First-principles data

hexagonal close-packed titanium (-0.8% [1-100] uniaxial strain) was studied in MACE-MPA-0 (machine-learned potential), where its cell volume per atom equals 17.3 Å^3/atom. Experimentally, unstrained Ti (P63/mmc) has a volume of 17.66 Å³/atom (diffraction).
rhombohedral InGaNSb [No. 160] was studied in DFT (r2SCAN), where its cell volume per atom equals 20.9 Å^3/atom.
orthorhombic PtCuAl [No. 40] was studied in GAM (remark: doubtful: it relaxed to a cell whose proportions differ from the given one's by over 8%), where its cell volume per atom equals 14.0 Å^3/atom.
Within AM05, tetragonal AuCd [No. 123] is found to have a cell volume per atom of 18.3 Å^3/atom. Experiment gives AuCd (Pm-3m) a volume of 18.30 Å³/atom (diffraction).
NaCl-type barium oxide was studied in DFT (PBEsol), where its cell volume per atom equals 20.9 Å^3/atom.
monoclinic Si₃Se₄ [No. 12] was studied in DFT (r2SCAN), where its cell volume per atom equals 21.1 Å^3/atom.
Sr2WO5 [C2/c] was studied in DFT (r2SCAN), where its cell volume per atom equals 14.6 Å^3/atom.
Within DFT (PBEsol), Sn3C6Si [R3m] is found to have a cell volume per atom of 12.9 Å^3/atom.
Within SG4, tetragonal W₂Al [No. 139] is found to have a cell volume per atom of 15.4 Å^3/atom.
tetragonal Ni₂Al [No. 139] was studied in DFT (PBEsol), where its cell volume per atom equals 11.2 Å^3/atom.
Within DFT (r2SCAN), orthorhombic La₄RuIr [No. 65] is found to have a cell volume per atom of 32.9 Å^3/atom.
Within DFT (r2SCAN), rhombohedral Pb₄SnSTe₄ [No. 166] is found to have a cell volume per atom of 32.6 Å^3/atom.
Within DFT (r2SCAN), NaIn2I3 [Immm] (-1.5% biaxial strain in the (010) plane) is found to have a cell volume per atom of 38.8 Å^3/atom.
Within hybrid DFT (HSE06), cubic cadmium peroxide [No. 205] is found to have a cell volume per atom of 12.5 Å^3/atom.
rhombohedral Zr₂ZnN [No. 166] was studied in DFT (r2SCAN), where its cell volume per atom equals 16.1 Å^3/atom.
Within DFT (r2SCAN), MnP-type palladium monosilicide [No. 62] (-1.2% [001] uniaxial strain) is found to have a cell volume per atom of 14.7 Å^3/atom. When unstrained PdSi (Pnma) is measured, the volume is 14.65 Å³/atom (diffraction).